CoPtGeSi in Pmn21 by TPSS → average DOS within approximately ±0.2 eV of the Fermi level 0.198 states/eV per atom
Mg4Ag3Au in Im-3m by PBEsol+SOC (remark: doubtful) → average DOS within approximately ±0.2 eV of the Fermi level 0.300 states/eV per atom
Pt3In3BC in Amm2 by DFT (LDA) (remark: doubtful) → average DOS within approximately ±0.2 eV of the Fermi level 0.346 states/eV per atom
TaWS2Se2 in P-6m2, at 2 GPa by DFT (LDA) → average DOS within approximately ±0.2 eV of the Fermi level 0.467 states/eV per atom
HfCo2 in Fd-3m, pressure: 3 GPa by DFT (PBE) → average DOS within approximately ±0.2 eV of the Fermi level 1.402 states/eV per atom
Co2AgAl3 in Cm, at 4.5 GPa by DFT (PBE) → average DOS within approximately ±0.2 eV of the Fermi level 0.530 states/eV per atom
ScBN2 in P-6m2, lattice fixed to that of AlBN2 by rev-vdW-DF2 → average DOS within approximately ±0.2 eV of the Fermi level 0.289 states/eV per atom, mean Fermi velocity ⟨v_F⟩ 2.942 10⁵ m/s
MoNiSi2 in Pmn21, lattice fixed to that of TiNiSi2 by DFT (PBE) → average DOS within approximately ±0.2 eV of the Fermi level 0.445 states/eV per atom
Ta2Ag in P-3m1 by BLYP → average DOS within approximately ±0.2 eV of the Fermi level 0.731 states/eV per atom, mean Fermi velocity ⟨v_F⟩ 4.955 10⁵ m/s
EuAl2Si2 in P-3m1, +0.5% [0001] uniaxial strain by WC (remark: doubtful) → average DOS within approximately ±0.2 eV of the Fermi level 0.558 states/eV per atom, spin polarization P close to the Fermi level 72.95 %
bcc rubidium by DFT (PBE) → average DOS within approximately ±0.2 eV of the Fermi level 0.903 states/eV per atom, mean Fermi velocity ⟨v_F⟩ 7.339 10⁵ m/s
IrCo in P63/mmc, +3.6% (0001) biaxial strain by rSCAN (remark: not the ground state; doubtful: the k-mesh, or the interpolation on it, may be too coarse) → average DOS within approximately ±0.2 eV of the Fermi level 0.831 states/eV per atom, mean Fermi velocity ⟨v_F⟩ 3.864 10⁵ m/s, spin polarization P close to the Fermi level -55.25 %
IrCoSi4 in P4/mmm by WC → average DOS within approximately ±0.2 eV of the Fermi level 0.336 states/eV per atom
Mo2N in R-3m, +1.5% uniaxial strain along [0001], other dimensions held by DFT (PBE) → average DOS within approximately ±0.2 eV of the Fermi level 0.568 states/eV per atom, mean Fermi velocity ⟨v_F⟩ 4.015 10⁵ m/s
CoCu2 in P-3m1 by WC → average DOS within approximately ±0.2 eV of the Fermi level 0.766 states/eV per atom, mean Fermi velocity ⟨v_F⟩ 3.904 10⁵ m/s, spin polarization P close to the Fermi level -53.89 %, maximum atom-resolved spin moment 1.488 Bohr magnetons
TiNiCu in I4mm, -1% [110] uniaxial strain by DFT (LDA) → average DOS within approximately ±0.2 eV of the Fermi level 0.483 states/eV per atom, mean Fermi velocity ⟨v_F⟩ 3.529 10⁵ m/s, energy relative to the unstrained structure 1.239 meV/atom, σ (uniaxial, tension positive) -3.067 GPa
PtNi2Fe3 in P3m1 by DFT (r2SCAN) → average DOS within approximately ±0.2 eV of the Fermi level 0.743 states/eV per atom, spin polarization P close to the Fermi level -65.86 %, maximum atom-resolved spin moment 3.055 Bohr magnetons
ordered Sn0.5Ge0.5N in I-42d by DFT (LDA) (remark: doubtful) → average DOS within approximately ±0.2 eV of the Fermi level 0.042 states/eV per atom
ZrSnS4 in Cmmm, lattice fixed to that of VSnS4 by DFT (r2SCAN) → average DOS within approximately ±0.2 eV of the Fermi level 0.059 states/eV per atom
DyFeCo4 in P-6m2, -1% biaxial strain in the (0001) plane by DFT (PBEsol) → average DOS within approximately ±0.2 eV of the Fermi level 2.021 states/eV per atom, spin polarization P close to the Fermi level -78.77 %, maximum atom-resolved spin moment 4.605 Bohr magnetons, energy relative to the unstrained structure 2.116 meV/atom, average in-plane normal stress (+ tensile, − compressive) -3.117 GPa
CoNiAl2 in P4/mmm, pressure: 3 GPa by DFT (PBEsol) → average DOS within approximately ±0.2 eV of the Fermi level 0.543 states/eV per atom, mean Fermi velocity ⟨v_F⟩ 3.884 10⁵ m/s
Cr2PBr2I in Pmm2, +1.5% [100]/[001] shear strain by rev-vdW-DF2 → average DOS within approximately ±0.2 eV of the Fermi level 0.317 states/eV per atom, spin polarization P close to the Fermi level 99.93 %, maximum atom-resolved spin moment 3.211 Bohr magnetons, energy relative to the unstrained structure 0.152 meV/atom, tangential stress 0.129 GPa
WMoN2 in Pmm2 by DFT (LDA) → average DOS within approximately ±0.2 eV of the Fermi level 0.499 states/eV per atom, mean Fermi velocity ⟨v_F⟩ 5.736 10⁵ m/s, Hill-averaged shear modulus G_H 179.8 GPa, Young's modulus (Voigt–Reuss–Hill average) 470.5 GPa, Poisson's ratio ν_H in the Hill approximation 0.308, polycrystalline longitudinal sound velocity 7.065 km s⁻¹
L10 FeNi in P4/mmm by DFT (r2SCAN) → average DOS within approximately ±0.2 eV of the Fermi level 0.618 states/eV per atom, spin polarization P close to the Fermi level -51.93 %, maximum atom-resolved spin moment 2.917 Bohr magnetons; vs lab value: FeNi (alloy, Fm-3m): ordered moment 2.6 μB (for Fe, neutron diffuse scattering)
PtHg4 in Im-3m by DFT (r2SCAN) → average DOS within approximately ±0.2 eV of the Fermi level 0.182 states/eV per atom
Sr2TiRuO6 in I4/m, +1% (100) biaxial strain by PBE+U → average DOS within approximately ±0.2 eV of the Fermi level 0.598 states/eV per atom
TiOsP in P-62m, -3% (10-10) biaxial strain by DFT (PBE) (remark: doubtful: the average over energy may be far from the value at the Fermi level itself, and can even change the other way) → average DOS within approximately ±0.2 eV of the Fermi level 0.706 states/eV per atom
HfNbCrN3 in P3m1 by WC → average DOS within approximately ±0.2 eV of the Fermi level 0.359 states/eV per atom, spin polarization P close to the Fermi level -9.00 %, maximum atom-resolved spin moment 2.048 Bohr magnetons
HfTi2N3 in P-3m1, -1.6% (11-20) biaxial strain by optB88-vdW (remark: doubtful: the k-mesh, or the interpolation on it, may be too coarse) → average DOS within approximately ±0.2 eV of the Fermi level 0.346 states/eV per atom
WS3 in Pm-3m by PBEsol+SOC → average DOS within approximately ±0.2 eV of the Fermi level 0.657 states/eV per atom, mean Fermi velocity ⟨v_F⟩ 5.180 10⁵ m/s
TiMoC2 in R-3m, -1.2% [0001] uniaxial strain by DFT (PBE) → average DOS within approximately ±0.2 eV of the Fermi level 0.343 states/eV per atom, mean Fermi velocity ⟨v_F⟩ 5.254 10⁵ m/s, energy relative to the unstrained structure 2.193 meV/atom, σ (uniaxial, tension positive) -5.508 GPa
FeCo3PdNi3 in P-4m2 by r2SCAN+rVV10 → average DOS within approximately ±0.2 eV of the Fermi level 0.869 states/eV per atom, spin polarization P close to the Fermi level -68.88 %, maximum atom-resolved spin moment 2.881 Bohr magnetons